| compound | space group | system | theory | remark | result | experiment |
|---|---|---|---|---|---|---|
| ZrSnS4 | Pc | - | PBEsol | doubtful: the gap is so narrow that the bands may be inverted | directionally averaged hole effective mass (harmonic mean) 0.564 m0 | - |
| theta-Ni2Si | P63/mmc | - | PBE | - | density of states within about 0.2 eV of the Fermi energy 0.581 states/eV per atom | - |
| cubic zirconium(IV) oxide | Fm-3m, no. 225 | at 6 gigapascals | HSE06@PBE | - | calculated direct band gap 5.683 eV | ZrO2 (monoclinic, P21/c) at ambient pressure: smallest direct gap 5.3 eV (electron energy loss spectroscopy) |
| Ge4S7Se | R3m, no. 160 | - | PBEsol | - | mass per unit volume 4.215 g/cm3; average nearest-neighbour interatomic distance 2.419 Å; lattice constant a 6.949 Å; lattice parameter c 16.79 Å; average nearest-neighbor distance at the 6-coordinate Ge site 2.430 Å | - |
| Ga2Al2SiO8 | Cm, no. 8 | -0.75% (001) biaxial strain | mBJ | - | electron band mass 0.44 m0 | - |
| NaBiS2 (sodium bismuth disulfide) | P-6m2, no. 187 | - | PBEsol | - | mass per unit volume 4.211 g/cm3; lattice constant a 3.997 Å; lattice parameter c 8.441 Å; average nearest-neighbor distance at the 2-coordinate Na site 2.572 Å | - |
| BaSrZr2O6 | P4/mmm | -0.8% uniaxial strain along [100] | PBEsol | - | ΔE vs. the undeformed cell 0.921 meV/atom; uniaxial tensile stress (negative in compression) -2.498 GPa | - |
| PbSrHf2O6 | Pmm2, no. 25 | - | PBEsol | doubtful | electron band mass 1.06 m0 | - |